| compound | space group | case | theory | remark | result | experiment |
|---|---|---|---|---|---|---|
| In2HfSiO7 | Cm | +0.8% uniaxial strain along [001] | GW (G0W0@HSE06) | - | calculated bandgap 5.23 eV | - |
| InScTeS5 | P1 | on the lattice of InGaTeS5 | GGA-PBEsol | - | calculated bandgap 1.33 eV | - |
| InRu2Y3 | P4/mmm | -1% uniaxial strain along [100] | PET-MAD-S 1.6 (machine-learned potential) | - | E_strained − E_unstrained 1.010 meV atom⁻¹; stress along the uniaxial loading direction (positive for tension) -1.541 GPa | - |
| TaCoNiGa | P-42m | - | PET-OMat-S (machine-learned potential) | - | bulk modulus K 198 GPa | - |
| Hf4O4TeS3 | Amm2 | - | SevenNet-0+D3(BJ) (machine-learned potential) | - | cell volume per atom 15.7 A^3/atom | - |
| Co6TiTa | Pmm2 | - | r²SCAN | doubtful | ΔHf -0.12 eV atom⁻¹ | - |
| Li2TlAsS4 | I-42m | +1.5% biaxial strain in the (100) plane, other dimensions held | HSE | - | calculated bandgap 2.46 eV | - |
| HgPb4S5 | I4/mmm | - | GGA-PBEsol | - | ΔHf -0.43 eV atom⁻¹ | - |
| MoWTi2C4 | C2/m | - | r²SCAN+D3(BJ) | - | ΔHf -0.59 eV atom⁻¹ | - |
| Ge5Se6 | R-3m | - | rev-vdW-DF2 | - | DOS near EF (about ±0.4 eV) 0.445 states/eV per atom | - |
| InZnBa | P6_3/mmc | - | GGA-PBEsol | - | ΔHf -0.31 eV atom⁻¹ | - |
| TaNbCo4 | P63mc | spins alternating (11-20) planes | WC | doubtful: it includes the strain energy of another functional's geometry | energy relative to the ferromagnetically initialized state 0.29 meV per Co atom | - |
| AuYO2 | P6_3/mmc | +1% biaxial strain in the (0001) plane | CHGNet 0.3.0+D3(BJ) (machine-learned potential) | - | cell volume per atom 16.7 A^3/atom | - |
| Ru12La | I4/mmm | - | r²SCAN | - | ρ_calc 11.31 g/cc; mean nearest-neighbour distance 2.580 Å; unit-cell parameter a 8.884 Å; c-axis length 5.028 Å; mean radius of the first coordination shell around the ruthenium site 2.712 Å | - |
| Ti2Co3Al3 | P4mm | - | MACE-MPA-0 (machine-learned potential) | - | bulk modulus K 139 GPa | - |
| NpSn3 | P4/mmm | +1% biaxial strain in the (100) plane | HSE | - | calculated bandgap 0.00 eV | unstrained NpSn3 (Pm-3m): band gap 0 eV (a metal, no gap) |
| Ca2Cs4Cl4IBr3 | Amm2 | -0.5% uniaxial strain along [010] | GGA-PBEsol | - | E_strained − E_unstrained 0.108 meV atom⁻¹; stress along the uniaxial loading direction (positive for tension) -0.146 GPa | - |
| ZrHf5Se8 | P1 | - | WC | - | DOS near EF (about ±0.4 eV) 0.501 states/eV per atom | - |
| GaRu2Mn | R-3m | -1.5% biaxial strain in the (10-10) plane | HSE12s | - | net spin moment 0.10 μB per atom | - |
| W2Nb4Si3Ge | Cm | - | r²SCAN+SOC | - | DOS near EF (about ±0.4 eV) 0.552 states/eV per atom | - |
| HfLaNO2 | Pmma | - | r²SCAN | doubtful: two programs disagree under PBEsol | CBM effective mass 0.56 m₀ | - |
| GaAl3O4 | C2 | -1% biaxial strain in the (001) plane | r²SCAN | - | E_onset (α = 10 μm⁻¹) 2.882 eV; R at 589 nm 13.92 %; refractive index at 589 nm 2.190; Im(ñ) at 589 nm 0.000; refractive index at 193 nm 1.922; Im(ñ) at 193 nm 0.635 | - |
| Ga3Ti2 | Cmcm | - | r²SCAN | - | DOS near EF (about ±0.2 eV) 0.501 states/eV per atom | - |
| In3Sr7O2 | Cmmm | - | r²SCAN | - | unit-cell parameter a 5.129 Å; length of lattice vector b 25.47 Å; c-axis length 5.267 Å; ρ_calc 4.777 g/cc; mean nearest-neighbour distance 2.781 Å; min. In–1NN distance 3.339 Å | - |